Relaxed structures from a DFT study of interstitial Ru in La2O3 (Ia-3)

They can include metastable forms and reference structures, such as a clean host or a free molecule. Learned potentials proposed many of the starting structures, and made any amorphous part.

A periodic cell (La64O96Ru, charge +5, atomic moments summing to 2.8 μB), relaxed in r2SCAN:
161
Lattice="-11.3787 -11.3787 0 -11.3787 0 -11.3787 0 -11.3787 -11.3787" pbc="T T T"
O -18.517 -18.18 -21.209
O -15.555 -15.022 -21.153
O -13.426 -12.983 -21.244
Ru -14.227 -14.22 -19.916
La -11.341 -8.521 -19.559
O -15.465 -12.892 -19.117
O -12.897 -13.42 -18.677
O -18.511 -15.986 -18.625
O -15.026 -15.458 -18.585
O -9.928 -10.269 -18.618
O -18.236 -21.144 -18.547
O -15.865 -18.617 -18.544
O -21.178 -18.56 -18.223
O -12.936 -9.935 -18.151
La -8.524 -8.877 -17.07
La -14.198 -19.625 -17.031
La -17.112 -17.156 -17.01
La -19.927 -14.578 -17.032
La -11.322 -11.334 -16.98
La -14.257 -13.98 -16.766
O -15.52 -9.93 -15.956
O -15.495 -21.282 -15.916
O -18.622 -18.519 -15.944
O -9.803 -12.837 -15.904
O -12.992 -15.633 -15.844
O -12.531 -18.645 -15.615
O -18.18 -15.517 -15.618
O -15.985 -12.937 -15.626
O -10.256 -9.826 -15.615
O -12.534 -7.269 -15.575
O -15.61 -18.233 -15.491
O -21.267 -15.913 -15.489
O -9.927 -15.916 -15.491
O -12.855 -12.581 -15.519
O -7.166 -10.202 -15.49
La -17.074 -19.932 -14.533
La -11.342 -14.249 -14.512
La -3.162 -11.346 -14.278
La -19.572 -17.063 -14.213
La -13.906 -17.097 -14.168
La -8.844 -11.373 -14.204
La -14.577 -11.342 -14.209
La -13.869 -5.726 -14.237
La -11.375 -19.89 -13.912
La -17.089 -14.219 -13.866
La -5.725 -14.196 -13.938
La -11.38 -8.544 -13.879
O -12.837 -21.59 -12.953
O -9.901 -18.243 -12.959
O -15.612 -15.893 -12.975
O -18.559 -12.533 -12.957
O -7.14 -12.528 -12.96
O -12.856 -10.21 -12.992
O -10.226 -12.952 -12.854
O -15.913 -9.8 -12.87
O -6.866 -7.268 -12.855
O -9.926 -6.811 -12.931
O -12.523 -15.497 -12.827
O -21.646 -12.928 -12.827
O -4.539 -9.799 -12.831
O -12.462 -4.132 -12.822
O -15.488 -12.826 -12.564
O -4.076 -12.812 -12.605
O -9.798 -9.903 -12.555
O -12.951 -18.54 -12.528
O -18.681 -15.588 -12.547
O -7.262 -15.609 -12.546
O -12.929 -7.14 -12.489
La -8.544 -19.573 -11.377
La -11.377 -17.062 -11.362
La -17.064 -17.049 -11.376
La -14.215 -14.541 -11.372
La -19.899 -13.869 -11.414
La -8.588 -13.906 -11.413
La -17.066 -11.38 -11.377
La -11.398 -11.383 -11.374
La -5.691 -11.377 -11.38
La -14.227 -8.892 -11.399
La -2.872 -8.82 -11.415
La -8.514 -8.224 -11.385
La -11.291 -5.746 -11.423
O -15.509 -7.132 -10.295
O -9.778 -15.613 -10.204
O -12.967 -12.835 -10.213
O -18.646 -9.888 -10.224
O -7.27 -9.927 -10.229
O -4.122 -7.138 -10.23
O -9.831 -4.213 -10.175
O -10.209 -18.684 -9.901
O -15.902 -15.481 -9.923
O -18.253 -12.958 -9.931
O -6.917 -12.992 -9.947
O -12.553 -9.784 -9.923
O -1.205 -9.829 -9.901
O -10.214 -7.266 -9.921
O -12.832 -15.907 -9.79
O -9.931 -12.529 -9.811
O -15.621 -10.194 -9.799
O -4.258 -10.152 -9.765
O -7.165 -6.841 -9.806
O -9.937 -1.084 -9.82
O -12.988 -4.172 -9.334
La -11.383 -14.22 -8.851
La -17.103 -8.548 -8.888
La -5.724 -8.48 -8.851
La -11.077 -2.811 -8.777
La -8.249 -11.343 -8.562
La -14.468 -5.991 -8.568
La -8.889 -17.092 -8.53
La -19.555 -11.358 -8.538
La -13.905 -11.385 -8.526
La -2.604 -11.072 -8.499
La -8.822 -5.726 -8.509
La -3.161 -5.687 -8.538
La -5.997 -14.258 -8.293
La -11.35 -8.589 -8.217
La -5.682 -2.854 -8.216
O -15.611 -12.545 -7.277
O -9.906 -10.228 -7.264
O -12.813 -6.914 -7.304
O -1.446 -6.877 -7.266
O -7.137 -4.544 -7.26
O -10.191 -15.493 -7.137
O -12.539 -12.968 -7.142
O -6.858 -9.805 -7.148
O -4.515 -7.289 -7.143
O -10.154 -4.076 -7.124
O -7.241 -12.856 -6.894
O -4.099 -4.238 -6.851
O -7.283 -1.456 -6.865
O -12.949 -9.93 -6.835
O -9.801 -7.142 -6.842
La -14.227 -13.908 -5.694
La -17.063 -11.383 -5.709
La -11.383 -11.395 -5.69
La -8.558 -8.845 -5.686
La -2.841 -8.179 -5.666
La -11.377 -5.691 -5.688
La -5.673 -5.689 -5.693
La -0.001 -5.69 -5.69
La -8.479 -3.162 -5.661
La -5.78 -11.323 -5.645
O -9.764 -12.857 -4.52
O -7.272 -7.166 -4.514
O -1.576 -4.243 -4.502
O -10.204 -9.798 -4.212
O -6.841 -4.116 -4.217
O -4.54 -1.569 -4.242
O -12.833 -12.552 -4.09
O -7.144 -10.255 -4.138
O -4.212 -6.86 -4.074
La -11.356 -14.226 -3.2
La -5.688 -8.524 -3.185
La -8.875 -11.38 -2.855
La -8.224 -5.692 -2.868
O -4.212 -4.486 -1.551
O -6.814 -7.241 -1.454
O -9.826 -9.926 -1.124
La -2.81 -3.086 -0.307
La -11.333 -11.288 -0.056
La -5.745 -5.735 -0.091

A periodic cell (La32O48Ru), relaxed in r2SCAN with forces of up to 0.14 eV/Å left:
81
Lattice="0 0 -11.3787 0 11.3787 0 11.3787 0 0" pbc="T T T"
La 5.728 0.008 -11.354
La 11.366 0.02 -11.377
La 5.653 5.811 -11.337
O 7.257 4.262 -10.274
O 1.628 7.176 -10.259
O 4.114 1.48 -10.223
O 9.806 9.917 -10.228
O 4.507 9.766 -9.964
O 10.215 1.616 -9.919
O 1.159 4.096 -9.916
O 6.892 7.291 -9.912
O 7.185 1.209 -9.783
O 4.216 4.558 -9.782
O 9.952 6.831 -9.771
O 1.463 10.236 -9.811
La 5.689 2.871 -8.893
La 0.021 8.54 -8.882
La 3.175 0.015 -8.569
La 8.876 0 -8.559
La 8.225 5.662 -8.554
La 2.506 5.686 -8.542
La 5.686 8.516 -8.252
La 0 2.852 -8.198
O 7.194 10.152 -7.389
O 1.469 1.179 -7.299
O 4.216 6.845 -7.303
O 4.549 1.591 -7.208
O 6.853 4.099 -7.163
O 9.894 4.495 -7.232
O 1.149 7.261 -7.164
O 10.275 9.826 -7.203
O 1.608 4.203 -6.852
O 7.273 7.113 -6.901
O 4.11 9.89 -6.946
O 9.73 1.46 -6.816
La 8.597 8.803 -5.773
La 5.732 11.316 -5.822
La 0.004 0.008 -5.713
La 2.887 2.473 -5.703
La 8.496 3.189 -5.686
La 0.024 5.66 -5.685
La 5.675 5.725 -5.734
La 2.835 8.241 -5.723
O 9.843 7.143 -4.556
O 1.521 9.887 -4.576
O 4.128 4.202 -4.464
O 4.002 0.655 -4.44
O 6.954 1.493 -4.316
O 1.14 1.646 -4.252
O 4.52 7.312 -4.263
O 6.987 9.647 -4.345
O 10.181 4.1 -4.237
O 7.222 4.681 -4.191
O 9.948 10.208 -4.168
O 1.469 6.859 -4.132
La 0.004 8.539 -3.206
La 5.779 3.213 -2.998
La 2.402 0.037 -2.855
Ru 5.444 0.627 -2.893
La 8.892 5.75 -2.853
La 3.154 5.772 -2.849
La 8.258 11.309 -2.848
La 5.734 8.62 -2.592
La 11.369 2.878 -2.518
O 4.311 10.512 -1.722
O 9.923 1.175 -1.587
O 1.46 4.568 -1.6
O 7.134 6.852 -1.605
O 6.893 1.475 -1.47
O 10.245 7.278 -1.466
O 1.146 9.793 -1.467
O 4.482 4.294 -1.374
O 9.787 4.243 -1.163
O 4.102 7.296 -1.22
O 7.362 9.857 -1.157
O 1.511 1.518 -1.125
La 8.54 2.516 -0.011
La 2.854 3.177 -0.023
La 0.011 5.685 -0.003
La 8.565 8.195 -0.007
La 2.819 8.891 -0.012

A periodic cell (La32O48Ru, charge +6, net moment 2 μB), relaxed in HSE06:
81
Lattice="0 0 -11.3787 0 11.3787 0 11.3787 0 0" pbc="T T T"
O 7.261 4.272 -10.302
O 4.127 1.473 -10.23
O 1.573 7.14 -10.169
O 4.432 9.777 -9.953
O 10.162 1.534 -9.917
O 1.185 4.076 -9.921
O 4.239 4.561 -9.853
O 7.121 1.266 -9.775
O 9.22 9.729 -9.833
O 1.414 10.284 -9.826
O 7.253 7.846 -9.739
O 9.751 7.227 -9.35
La 5.625 2.882 -8.879
La 0.345 8.517 -8.789
La 3.157 0.071 -8.562
La 8.337 5.345 -8.571
La 8.749 0.337 -8.511
La 2.551 5.612 -8.52
Ru 8.544 8.53 -8.54
La 5.364 8.543 -8.293
La 0.083 2.8 -8.202
O 7.336 9.833 -7.731
O 9.966 4.416 -7.307
O 4.294 6.777 -7.256
O 9.835 9.214 -7.342
O 1.469 1.121 -7.229
O 4.524 1.607 -7.16
O 6.925 4.148 -7.164
O 7.867 7.331 -7.248
O 1.277 7.284 -7.128
O 1.582 4.209 -6.852
O 4.135 9.921 -6.913
O 9.826 1.41 -6.78
La 2.843 2.523 -5.696
La 0.011 5.684 -5.697
La 0.081 0.066 -5.587
La 5.597 0.066 -5.636
La 8.56 3.155 -5.628
La 5.632 5.577 -5.625
La 2.887 8.189 -5.624
La 8.513 8.775 -5.364
O 7.234 1.457 -4.574
O 4.142 4.223 -4.551
O 1.615 9.91 -4.52
O 9.776 7.117 -4.439
O 6.783 9.819 -4.27
O 1.156 1.551 -4.231
O 10.232 4.116 -4.223
O 4.577 7.222 -4.234
O 9.921 10.159 -4.156
O 4.238 1.141 -4.141
O 7.161 4.508 -4.089
O 1.482 6.841 -4.13
La 5.699 2.827 -3.168
La 0.075 8.513 -3.17
La 8.203 0.068 -2.88
La 3.168 5.688 -2.863
La 8.884 5.614 -2.823
La 2.54 11.372 -2.842
La 0.009 2.855 -2.534
La 5.633 8.548 -2.532
O 9.925 1.174 -1.614
O 1.47 4.542 -1.562
O 4.226 10.22 -1.573
O 6.854 1.566 -1.479
O 4.552 4.131 -1.472
O 7.166 6.902 -1.547
O 1.131 9.839 -1.468
O 10.304 7.242 -1.432
O 7.312 9.944 -1.264
O 1.566 1.458 -1.152
O 4.093 7.149 -1.183
O 9.853 4.225 -1.129
La 8.574 8.286 -0.339
La 0.075 0.106 -0.078
La 8.528 2.526 -0.075
La 0.112 5.615 -0.067
La 5.628 5.617 -0.116
La 2.822 8.871 -0.079
La 2.864 3.158 -0.007
La 5.697 11.376 -0.006

A periodic cell (La32O48Ru, charge +5, net moment 3 μB), relaxed in HSE06:
81
Lattice="0 0 -11.3787 0 11.3787 0 11.3787 0 0" pbc="T T T"
La 2.85 3.154 -11.371
La 5.685 11.366 -11.369
O 7.23 4.26 -10.292
O 4.111 1.465 -10.22
O 1.55 7.138 -10.163
O 4.423 9.762 -9.95
O 10.162 1.547 -9.913
O 1.172 4.073 -9.904
O 9.306 9.749 -9.85
O 7.106 1.248 -9.768
O 4.215 4.561 -9.834
O 7.205 7.743 -9.756
O 1.41 10.287 -9.826
O 9.754 7.201 -9.303
La 5.613 2.872 -8.875
La 0.291 8.544 -8.764
La 3.155 0.044 -8.556
La 8.763 0.287 -8.507
La 8.289 5.38 -8.549
La 2.52 5.623 -8.501
Ru 8.526 8.523 -8.528
La 5.382 8.502 -8.292
La 0.06 2.795 -8.183
O 7.298 9.845 -7.753
O 9.947 4.419 -7.289
O 9.847 9.303 -7.301
O 1.458 1.105 -7.222
O 4.502 1.593 -7.153
O 4.263 6.76 -7.231
O 7.746 7.297 -7.207
O 6.89 4.12 -7.143
O 1.251 7.284 -7.107
O 4.123 9.908 -6.894
O 9.823 1.408 -6.765
O 1.562 4.202 -6.836
La 2.824 2.514 -5.686
La 11.367 5.681 -5.688
La 0.053 0.042 -5.587
La 5.583 0.051 -5.632
La 8.553 3.152 -5.628
La 5.629 5.58 -5.622
La 2.875 8.178 -5.615
La 8.504 8.758 -5.384
O 7.22 1.455 -4.567
O 4.13 4.215 -4.541
O 1.596 9.899 -4.506
O 9.767 7.103 -4.425
O 6.763 9.821 -4.266
O 1.135 1.538 -4.22
O 10.219 4.108 -4.208
O 4.565 7.217 -4.218
O 4.218 1.132 -4.133
O 7.15 4.5 -4.079
O 1.467 6.831 -4.114
O 9.911 10.158 -4.127
La 5.684 2.821 -3.159
La 0.048 8.497 -3.155
La 8.181 0.056 -2.876
La 3.156 5.682 -2.852
La 8.871 5.611 -2.803
La 2.517 11.364 -2.825
La 11.368 2.846 -2.519
La 5.626 8.549 -2.524
O 9.902 1.167 -1.599
O 7.141 6.888 -1.551
O 4.207 10.215 -1.564
O 6.834 1.559 -1.47
O 4.538 4.128 -1.459
O 1.456 4.535 -1.546
O 1.108 9.829 -1.46
O 10.289 7.225 -1.412
O 7.286 9.944 -1.253
O 4.078 7.148 -1.172
O 1.544 1.453 -1.137
O 9.832 4.213 -1.112
La 8.548 8.287 -0.294
La 0.044 0.087 -0.056
La 8.5 2.516 -0.051
La 5.62 5.625 -0.092
La 2.798 8.868 -0.063
La 0.091 5.617 -0.046

A periodic cell (La32O48Ru, charge +4, net moment 2 μB), relaxed in HSE06:
81
Lattice="0 0 -11.3787 0 11.3787 0 11.3787 0 0" pbc="T T T"
La 2.849 3.158 -11.369
La 5.69 11.363 -11.369
O 7.223 4.244 -10.286
O 4.111 1.464 -10.22
O 1.543 7.149 -10.171
O 4.437 9.756 -9.954
O 10.181 1.571 -9.926
O 1.168 4.086 -9.904
O 9.461 9.782 -9.889
O 7.118 1.234 -9.782
O 4.214 4.559 -9.823
O 7.155 7.591 -9.771
O 1.437 10.296 -9.839
O 9.763 7.19 -9.247
La 5.626 2.857 -8.877
La 0.257 8.587 -8.762
La 3.167 0.03 -8.552
La 8.812 0.244 -8.525
La 8.241 5.424 -8.532
La 2.508 5.637 -8.504
Ru 8.526 8.523 -8.529
La 5.417 8.459 -8.296
La 0.048 2.809 -8.18
O 7.29 9.856 -7.811
O 9.935 4.433 -7.275
O 9.897 9.455 -7.287
O 1.46 1.108 -7.234
O 4.506 1.582 -7.153
O 4.237 6.751 -7.217
O 7.593 7.264 -7.169
O 6.872 4.097 -7.132
O 1.236 7.289 -7.103
O 4.131 9.896 -6.886
O 9.83 1.424 -6.771
O 1.562 4.203 -6.837
La 2.825 2.509 -5.688
La 11.363 5.685 -5.687
La 0.035 0.021 -5.61
La 5.588 0.04 -5.635
La 8.554 3.152 -5.63
La 5.652 5.602 -5.635
La 2.867 8.177 -5.619
La 8.525 8.761 -5.48
O 7.225 1.447 -4.563
O 4.134 4.216 -4.543
O 1.587 9.897 -4.507
O 9.771 7.112 -4.445
O 6.785 9.809 -4.285
O 1.131 1.539 -4.226
O 10.219 4.111 -4.201
O 4.561 7.22 -4.216
O 4.218 1.127 -4.136
O 7.155 4.503 -4.075
O 1.465 6.832 -4.1
O 9.915 10.166 -4.122
La 5.687 2.826 -3.164
La 0.029 8.503 -3.152
La 8.185 0.03 -2.88
La 8.868 5.637 -2.798
La 3.169 5.682 -2.849
La 2.505 11.364 -2.829
La 11.365 2.842 -2.514
La 5.646 8.542 -2.527
O 9.898 1.164 -1.603
O 7.138 6.88 -1.555
O 4.21 10.214 -1.578
O 6.833 1.556 -1.478
O 4.542 4.128 -1.452
O 1.455 4.539 -1.542
O 1.112 9.827 -1.463
O 10.267 7.238 -1.394
O 4.086 7.149 -1.171
O 7.281 9.934 -1.233
O 1.538 1.451 -1.135
O 9.827 4.22 -1.115
La 8.527 8.286 -0.198
La 5.638 5.646 -0.069
La 2.805 8.869 -0.059
La 0.021 0.064 -0.043
La 8.498 2.515 -0.049
La 0.085 5.629 -0.044

A periodic cell (La32O48Ru, charge +3, net moment 1 μB), relaxed in HSE06:
81
Lattice="0 0 -11.3787 0 11.3787 0 11.3787 0 0" pbc="T T T"
La 2.853 3.178 -11.373
La 5.691 11.374 -11.375
O 7.233 4.251 -10.281
O 4.111 1.477 -10.225
O 1.571 7.146 -10.194
O 10.194 1.57 -9.92
O 1.172 4.096 -9.908
O 4.466 9.782 -9.942
O 9.492 9.798 -9.929
O 7.124 1.221 -9.783
O 4.225 4.564 -9.826
O 7.138 7.574 -9.798
O 1.436 10.281 -9.834
O 9.799 7.137 -9.492
La 5.648 2.868 -8.878
La 0.179 8.557 -8.805
La 3.17 0.031 -8.553
La 8.262 5.509 -8.558
La 8.805 0.178 -8.509
La 2.519 5.656 -8.514
Ru 8.534 8.533 -8.533
La 5.51 8.509 -8.262
La 0.041 2.82 -8.188
O 7.269 9.929 -7.574
O 9.943 4.466 -7.284
O 9.929 9.492 -7.268
O 1.463 1.122 -7.241
O 4.516 1.59 -7.159
O 4.252 6.785 -7.233
O 6.873 4.116 -7.146
O 1.222 7.283 -7.124
O 7.575 7.268 -7.137
O 4.117 9.921 -6.873
O 9.834 1.436 -6.786
O 1.578 4.211 -6.842
La 5.629 0.03 -5.668
La 2.835 2.509 -5.694
La 8.554 3.169 -5.657
La 5.669 5.628 -5.658
La 11.375 5.691 -5.692
La 0.031 0.019 -5.628
La 2.868 8.188 -5.648
La 8.509 8.805 -5.51
O 7.241 1.463 -4.566
O 4.144 4.229 -4.554
O 9.783 7.123 -4.466
O 1.592 9.908 -4.516
O 6.786 9.833 -4.252
O 1.135 1.544 -4.229
O 10.225 4.109 -4.211
O 4.566 7.241 -4.225
O 4.23 1.134 -4.144
O 7.159 4.516 -4.097
O 1.478 6.841 -4.111
O 9.921 10.193 -4.117
La 5.695 2.834 -3.179
La 0.031 8.513 -3.17
La 8.188 0.04 -2.869
La 3.179 5.693 -2.853
La 8.879 5.647 -2.82
La 2.509 11.373 -2.835
La 11.372 2.852 -2.509
La 5.657 8.553 -2.518
O 9.908 1.17 -1.591
O 7.146 6.873 -1.571
O 4.211 10.224 -1.578
O 6.842 1.577 -1.477
O 4.554 4.144 -1.459
O 1.458 4.553 -1.544
O 1.123 9.825 -1.463
O 10.281 7.233 -1.436
O 4.096 7.158 -1.172
O 7.284 9.943 -1.222
O 1.544 1.458 -1.134
O 9.826 4.224 -1.123
La 8.557 8.261 -0.178
La 5.657 5.668 -0.06
La 0.02 0.059 -0.031
La 8.514 2.518 -0.03
La 0.06 5.657 -0.019
La 2.82 8.878 -0.04

A periodic cell (La32O48Ru, charge +2), relaxed in HSE06:
81
Lattice="0 0 -11.3787 0 11.3787 0 11.3787 0 0" pbc="T T T"
La 2.846 3.187 -11.373
O 7.241 4.244 -10.267
O 4.103 1.483 -10.224
O 1.578 7.142 -10.197
O 9.594 9.819 -9.973
O 10.198 1.578 -9.923
O 1.164 4.106 -9.905
O 4.476 9.795 -9.95
O 7.118 1.211 -9.795
O 4.225 4.564 -9.819
O 7.094 7.472 -9.819
O 1.444 10.267 -9.826
O 9.82 7.093 -9.593
La 5.658 2.869 -8.879
La 0.129 8.547 -8.806
La 3.17 0.023 -8.554
La 8.806 0.128 -8.519
La 8.261 5.559 -8.548
La 2.519 5.663 -8.51
Ru 8.534 8.533 -8.533
La 5.56 8.519 -8.261
La 0.03 2.818 -8.19
O 7.248 9.973 -7.473
O 9.95 4.476 -7.271
O 1.462 1.124 -7.248
O 4.524 1.582 -7.163
O 4.245 6.799 -7.24
O 9.973 9.594 -7.247
O 6.87 4.109 -7.144
O 7.473 7.247 -7.093
O 1.212 7.271 -7.117
O 4.11 9.922 -6.87
O 9.827 1.443 -6.8
O 1.585 4.202 -6.842
La 0.009 -0.001 -5.655
La 5.654 0.008 -5.688
La 2.844 2.498 -5.694
La 8.554 3.17 -5.665
La 0.007 5.682 -5.683
La 5.689 5.652 -5.68
La 2.869 8.188 -5.658
La 8.519 8.805 -5.559
O 7.248 1.462 -4.564
O 4.143 4.232 -4.556
O 9.796 7.116 -4.476
O 1.583 9.904 -4.525
O 1.132 1.544 -4.233
O 10.224 4.103 -4.204
O 4.565 7.247 -4.227
O 6.8 9.827 -4.245
O 4.234 1.132 -4.143
O 7.164 4.524 -4.105
O 1.484 6.842 -4.103
O 9.924 10.196 -4.11
La 5.694 2.842 -3.189
La 0.024 8.512 -3.17
La 8.189 0.029 -2.869
La 3.189 5.694 -2.845
La 8.878 5.658 -2.817
La 2.5 11.372 -2.843
La 11.373 2.845 -2.499
La 5.664 8.554 -2.52
O 9.904 1.163 -1.583
O 7.143 6.87 -1.578
O 4.204 10.224 -1.584
O 6.843 1.585 -1.485
O 4.556 4.143 -1.455
O 1.455 4.555 -1.544
O 1.123 9.819 -1.462
O 10.267 7.24 -1.444
O 4.106 7.162 -1.163
O 7.271 9.949 -1.211
O 1.545 1.454 -1.132
O 9.819 4.224 -1.124
La 8.549 8.26 -0.128
La 0.001 0.033 -0.008
La 5.683 0.006 -0.005
La 8.512 2.517 -0.023
La 0.033 5.68 -0.001
La 5.68 5.686 -0.034
La 2.818 8.877 -0.03

A periodic cell (La32O48Ru, charge +1, net moment 1 μB), relaxed in HSE06 with forces of up to 0.13 eV/Å left:
81
Lattice="0 0 -11.3787 0 11.3787 0 11.3787 0 0" pbc="T T T"
La 2.856 3.202 -11.376
La 0.005 5.685 -11.362
La 5.703 5.703 -11.377
O 9.854 9.988 -10.264
O 4.105 1.484 -10.227
O 7.269 4.248 -10.231
O 1.581 7.145 -10.224
O 10.211 1.632 -9.931
O 1.155 4.101 -9.907
O 4.504 9.79 -9.936
O 7.131 1.195 -9.807
O 4.235 4.568 -9.797
O 7.059 7.423 -9.783
O 1.51 10.276 -9.836
O 9.826 7.088 -9.631
La 5.672 2.86 -8.88
La 0.128 8.574 -8.859
La 8.854 0.081 -8.599
La 3.192 0.02 -8.547
La 8.212 5.606 -8.468
La 2.496 5.668 -8.52
Ru 8.534 8.533 -8.533
La 0.015 2.828 -8.187
La 5.559 8.491 -8.208
O 7.241 9.978 -7.437
O 1.452 1.119 -7.271
O 9.935 4.493 -7.26
O 10.008 9.643 -7.283
O 4.533 1.584 -7.16
O 4.177 6.79 -7.23
O 6.857 4.055 -7.135
O 1.184 7.276 -7.13
O 9.799 1.438 -6.835
O 1.583 4.203 -6.84
O 7.213 7.078 -6.803
O 4.106 9.922 -6.843
La 5.684 0.002 -5.704
La 2.833 2.483 -5.692
La 8.542 3.162 -5.662
La 5.663 5.642 -5.676
La 0.002 5.686 -5.684
La 2.847 8.181 -5.657
La 11.364 11.363 -5.689
La 8.496 8.785 -5.596
O 7.257 1.453 -4.549
O 4.07 4.184 -4.487
O 9.802 7.12 -4.482
O 1.56 9.905 -4.546
O 1.117 1.537 -4.256
O 4.24 1.107 -4.158
O 10.223 4.103 -4.211
O 4.532 7.245 -4.205
O 6.808 9.82 -4.24
O 7.145 4.495 -4.076
O 1.47 6.845 -4.095
O 9.914 10.199 -4.123
La 5.676 2.83 -3.176
La 0.012 8.524 -3.173
La 8.2 0.023 -2.862
La 2.505 11.371 -2.862
La 3.183 5.694 -2.826
La 8.867 5.665 -2.826
La 0.016 2.858 -2.511
La 5.677 8.542 -2.514
O 9.923 1.192 -1.614
O 7.154 6.867 -1.565
O 4.218 10.221 -1.593
O 6.845 1.584 -1.476
O 1.449 4.581 -1.529
O 1.156 9.821 -1.483
O 4.571 4.15 -1.432
O 10.259 7.246 -1.447
O 1.618 1.501 -1.201
O 7.266 9.946 -1.207
O 9.812 4.234 -1.139
O 4.128 7.161 -1.142
La 8.57 8.281 -0.092
La 0.025 0.045 -0.012
La 5.687 0.001 -0.004
La 8.526 2.524 -0.026
La 2.842 8.885 -0.031

A periodic cell (La32O48Ru), relaxed in HSE06:
81
Lattice="0 0 -11.3787 0 11.3787 0 11.3787 0 0" pbc="T T T"
La 0.042 0.01 -11.366
La 8.544 2.47 -11.37
La 11.352 5.631 -11.363
La 2.82 3.058 -11.339
La 5.628 5.423 -11.35
La 5.861 11.167 -11.305
Ru 5.679 8.121 -11.073
O 4.142 1.318 -10.191
O 1.528 7.077 -10.213
O 9.988 9.92 -10.228
O 7.316 4.221 -10.13
O 7.053 9.331 -9.982
O 4.426 9.506 -9.99
O 10.207 1.544 -9.914
O 1.141 4.026 -9.907
O 7.177 1.163 -9.784
O 9.832 6.844 -9.773
O 1.493 10.166 -9.799
O 4.202 4.361 -9.739
La 0.014 8.489 -8.854
La 5.696 2.731 -8.819
La 8.78 11.205 -8.61
La 3.173 11.298 -8.551
La 2.522 5.637 -8.529
La 8.296 5.568 -8.445
La 11.362 2.752 -8.197
La 5.723 8.568 -8.152
O 1.48 1.096 -7.316
O 9.914 4.478 -7.253
O 4.209 6.742 -7.212
O 10.203 9.723 -7.171
O 4.513 1.527 -7.143
O 6.881 4.036 -7.098
O 1.168 7.212 -7.133
O 7.169 10.246 -7.132
O 7.288 7.094 -6.941
O 4.126 9.855 -6.871
O 9.779 1.411 -6.833
O 1.565 4.179 -6.845
La 2.837 2.474 -5.696
La 8.536 3.113 -5.653
La 0.025 5.644 -5.663
La 5.678 5.631 -5.679
La 2.861 8.131 -5.683
La 8.539 8.835 -5.688
La -0.001 11.324 -5.732
La 5.678 11.346 -5.658
O 1.604 9.866 -4.56
O 7.221 1.481 -4.54
O 4.08 4.201 -4.501
O 9.779 7.093 -4.515
O 1.133 1.563 -4.261
O 6.871 9.774 -4.261
O 10.187 4.114 -4.179
O 4.545 7.217 -4.197
O 9.944 10.172 -4.157
O 4.199 1.15 -4.106
O 1.488 6.788 -4.093
O 7.126 4.535 -4.012
La 0.006 8.498 -3.201
La 5.672 2.775 -3.147
La 8.277 0.041 -2.909
La 2.515 11.336 -2.858
La 3.2 5.655 -2.814
La 8.879 5.656 -2.815
La 0.021 2.827 -2.517
La 5.71 8.58 -2.55
O 4.233 10.196 -1.658
O 9.96 1.176 -1.58
O 1.468 4.502 -1.552
O 10.277 7.194 -1.513
O 1.11 9.79 -1.506
O 6.882 1.569 -1.443
O 4.461 4.015 -1.449
O 7.463 9.979 -1.395
O 1.606 1.443 -1.189
O 9.774 4.205 -1.166
O 7.02 6.997 -1.181
O 4.202 7.122 -1.059
La 8.636 8.366 -0.02
La 2.749 8.78 -0.041

A periodic cell (La32O48Ru, charge +6, net moment 2 μB), relaxed in DD-RSH-CAM:
81
Lattice="0 0 -11.3787 0 11.3787 0 11.3787 0 0" pbc="T T T"
La 5.715 11.374 -11.366
O 7.283 4.31 -10.27
O 4.134 1.46 -10.218
O 1.552 7.119 -10.184
O 10.182 1.58 -9.933
O 1.204 4.07 -9.923
O 7.108 7.853 -9.865
O 4.474 9.738 -9.922
O 9.252 9.809 -9.866
O 7.131 1.307 -9.792
O 4.244 4.556 -9.849
O 1.427 10.255 -9.808
O 9.609 7.275 -9.421
La 5.633 2.885 -8.875
La 0.303 8.493 -8.827
La 3.167 0.062 -8.553
Ru 8.521 8.626 -8.564
La 8.77 0.377 -8.538
La 8.344 5.352 -8.505
La 2.542 5.615 -8.522
La 0.098 2.808 -8.19
La 5.342 8.546 -8.173
O 7.326 9.906 -7.809
O 7.67 7.366 -7.365
O 9.808 9.201 -7.376
O 9.982 4.425 -7.279
O 1.483 1.128 -7.229
O 4.523 1.604 -7.153
O 4.251 6.77 -7.219
O 6.93 4.125 -7.132
O 1.242 7.288 -7.138
O 1.595 4.207 -6.851
O 4.115 9.935 -6.861
O 9.85 1.421 -6.776
La 2.853 2.519 -5.689
La 0.031 5.663 -5.678
La 0.092 0.075 -5.582
La 5.595 0.079 -5.606
La 8.568 3.142 -5.611
La 5.616 5.561 -5.612
La 2.856 8.171 -5.606
La 8.511 8.738 -5.388
O 7.238 1.458 -4.551
O 4.144 4.217 -4.534
O 9.773 7.098 -4.457
O 1.61 9.907 -4.5
O 6.791 9.804 -4.286
O 1.166 1.539 -4.228
O 10.239 4.099 -4.217
O 4.571 7.217 -4.224
O 9.916 10.137 -4.182
O 4.241 1.145 -4.125
O 7.161 4.5 -4.079
O 1.485 6.839 -4.12
La 5.703 2.823 -3.153
La 0.08 8.515 -3.184
La 8.204 0.057 -2.883
La 3.182 5.685 -2.85
La 8.895 5.601 -2.833
La 2.544 11.361 -2.824
La 0.016 2.832 -2.531
La 5.647 8.548 -2.523
O 9.932 1.159 -1.61
O 1.486 4.513 -1.568
O 4.236 10.214 -1.551
O 6.862 1.557 -1.475
O 4.563 4.13 -1.462
O 7.2 6.918 -1.54
O 10.336 7.224 -1.462
O 1.134 9.831 -1.458
O 7.322 9.937 -1.27
O 9.864 4.213 -1.152
O 4.111 7.145 -1.181
O 1.573 1.447 -1.143
La 8.654 8.307 -0.394
La 0.088 0.108 -0.061
La 8.528 2.538 -0.079
La 0.137 5.587 -0.098
La 5.64 5.608 -0.119
La 2.842 8.869 -0.061
La 2.882 3.15 -0.003
